Benchmark for Ca2B5O9Cl·H2O (Cc)

### Volume
| source | value | notes |
|---|---|---|
| r2SCAN | 10.2 Å³/atom | calculated |
| expt. | 10.22 Å³/atom | diffraction |

### Density
| source | value | notes |
|---|---|---|
| r2SCAN | 2.7 g/cm³ | calculated |
| expt. | 2.67 g/cm³ | hilgardite-4M, single crystal |
| expt. | 2.71 g/cm³ | hilgardite-4M, measured specific gravity |